Calculated properties

Formula, Space group, Theory, Remark, Calculated band gap Eg [eV], experiment
tetragonal ZrOTe, "P4/nmm, tetragonal", HSE06, -, 1.36, -
monoclinic Ge2Te3, "C2, monoclinic", HSE06, -, 1.06, -
hexagonal ordered InSe0.75S0.25, "P63mc, hexagonal", HSE06, -, 1.36, -
orthorhombic CoTmO3, "Pnma, orthorhombic", HSE06, 4f levels left out, 3.25, -
rhombohedral CuLi3F6, "R-3, rhombohedral", HSE06, -, 4.08, -
orthorhombic AlNaF4, "Cmcm, orthorhombic", HSE06, -, 9.27, -
icosahedral boron arsenide (B6As), -, DD-r2SCANH with spin-orbit coupling, -, 3.57, band gap 3.47 eV
InSe2, C2/m, HSE06, -, 0.86, -
tetragonal CdAg2GeTe4, "I-4, tetragonal", G0W0 with spin-orbit coupling, -, 0.59, -
TlPd2S3, P-3m1, HSE06, -, 1.09, -
triclinic NbTiBiO6, "P1, triclinic", HSE06, -, 3.73, -
Zn3BeS4, P-43m, HSE06, -, 4.02, -
orthorhombic Ta3O8, "Pmc21, orthorhombic", HSE06, -, 0.00, -
hexagonal Sn4Zn2Li3, "P63/mmc, hexagonal", r2SCAN+rVV10, -, 0.00, -
cubic Zr2La2O7, "Fd-3m, cubic", an optimally tuned hybrid with spin-orbit coupling, -, 6.19, -
SrAlO(BO3), Cccm, HSE06, -, 6.29, -
rhombohedral BiTlSe2, "R-3m, rhombohedral", r2SCAN, without spin-orbit coupling, 0.47, -
Cs2Bi2ZnS5, Pnma, r2SCAN+rVV10, -, 2.00, -
monoclinic Ti4MgO9, "C2/m, monoclinic", HSE06, -, 4.05, -
BaSrCu2O4, P4/mmm, r2SCAN+U, -, 0.57, -
monoclinic W2TiO8, "C2/c, monoclinic", evGW0, -, 4.31, -
monoclinic SnNa4Ge2S6, "C2, monoclinic", HSE06, -, 2.72, SnNa4Ge2S6 (monoclinic): band gap 2.06 eV
orthorhombic TaZn2N3, "Cmc21, orthorhombic", HSE06, -, 3.61, "TaZn2N3 (alloy, P63mc): band gap 2.4 eV (film, UV-Vis absorption)"
rhombohedral SmLiTe2, "R-3m, rhombohedral", DD-r2SCANH, 4f levels left out, 1.78, -
monoclinic Sc2CaTe4, "P2/m, monoclinic", HSE06 with spin-orbit coupling, -, 0.54, -
monoclinic GaSi3C3N, "Pm, monoclinic", HSE06, -, 3.60, -
orthorhombic ordered Mg0.5Cd0.5Se, "Pna21, orthorhombic", r2SCAN+rVV10, -, 2.18, -
monoclinic Sr3Ge2As4, "P21/c, monoclinic", DD-r2SCANH with spin-orbit coupling, -, 1.48, -
orthorhombic CaSiO3, "Pbca, orthorhombic", r2SCAN, -, 5.49, -
triclinic ordered NaAlTe1.5S0.5, "P1, triclinic", HSE06, -, 2.91, -
rhombohedral SmNaS2, "R-3m, rhombohedral", HSEsol, 4f levels left out, 2.98, -
monoclinic SnCu2SeS2, "Cc, monoclinic", r2SCANh, -, 0.52, -